According to HSE06, CoBO3 (space group Pbca) has a calculated electronic band gap of 3.73 eV.

At the r2SCAN+rVV10 level, TaAu3Te4 (space group P-43m) shows an incompressibility of 32 GPa.

According to HSE06, CdZnGa3As3S2 (space group Cmc21) has a calculated smallest direct gap of 1.37 eV.

At the PBEsol level, In6AgPt3 (space group P-3m1) shows a formation enthalpy of -0.39 eV/atom.

According to r2SCAN+U, Tm2CuFeO6 (space group P21/c) (remark: 4f levels left out) has a calculated Kane parameter Ep for the transition across the lowest direct bandgap of 0.25 eV, a calculated offset of the absorption edge above Eg of 0.01 eV, an optical birefringence at 589 nm of 0.306 and a real refractive index (589 nm) of 2.79.

According to optB86b-vdW, GaZn2Pt3 (space group Pmmm) has a formation enthalpy of -0.55 eV/atom.

According to r2SCAN+rVV10, PbSbTe (space group P3m1) has a net magnetic moment μ of 0.00 Bohr magnetons per atom.

At the HSE06 level, double perovskite TaInBa2O6 shows a volume per atom of 14.2 Å³ per atom.

According to r2SCAN, the (201) facet of Pt2PdTa (space group P2_1/m) has a work function of 4.98 eV.

According to r2SCAN, SnIn3O6 (space group Ia-3) has an incompressibility of 158 GPa.

According to r2SCAN, ReWB4 (space group Pmma) has a TDDFT reflectance at 58.4 nm of 51.2 %, a TDDFT reflectance at 30.4 nm of 0.66 %, an absorption length at 58.4 nm (TDDFT) of 5.5 nm and an absorption length at 30.4 nm (TDDFT) of 30.4 nm.

According to G0W0 from r2SCAN (with r2SCAN's spin-orbit coupling added), MoSiN4 (space group P-6m2) has a calculated G0W0+SOC direct band gap of 2.57 eV and a calculated G0W0+SOC direct–fundamental gap difference of 0.64 eV.

At the r2SCAN level, RuMoB4 (space group P-6m2) shows a shear modulus μ of 218 GPa and an E-modulus of 528 GPa.

At the r2SCAN level, Al6Zn8Cu3Y2 (space group R-3m) shows a volume per atom of 15.5 Å³ per atom.

According to r2SCAN, Ca2N (space group Pbcn) has a calculated electronic band gap of 0.00 eV.

According to HSE06, B6TeO12 (space group Pnnm) has a volume per atom of 10.1 Å³ per atom.

At the r2SCAN level, NaCuAl2Te4 (space group I-4) shows an electronic contribution to the dielectric constant from r2SCAN of 6.85.

According to vdW-DF-cx, Bi8Te3 (space group R-3m) has a net magnetic moment μ of 0.00 Bohr magnetons per atom.

At the G0W0 from r2SCAN (with r2SCAN's spin-orbit coupling added) level, Ga2Ge2O7 (space group C2/m) shows a calculated G0W0+SOC direct band gap of 5.51 eV and a calculated G0W0+SOC direct–fundamental gap difference of 0.17 eV.

According to HSE06+D3, Sc2SiI2 (space group R-3m) has a formation enthalpy of -1.18 eV/atom.

At the r2SCAN level, VTi2MgLiC2O3 (space group R3m) shows a crystal density of 4.40 g/cm^3, an energy above the lowest-energy combination of other phases of 48 meV/atom, a cohesive energy Ec of 6.14 eV/atom and a D(EF) of 0.15 per eV per atom.

At the r2SCAN level, Mo shows a volume per atom of 15.6 Å³ per atom. In the lab, Mo (Im-3m) shows a volume of 15.58 Å³/atom (diffraction).

At the HSE06 level, Li6C3Br2 (space group P2_1/c) shows a calculated electronic band gap of 3.09 eV.

At the r2SCAN level, Ta4N5 (space group I4/m) shows a formation enthalpy of -1.27 eV/atom.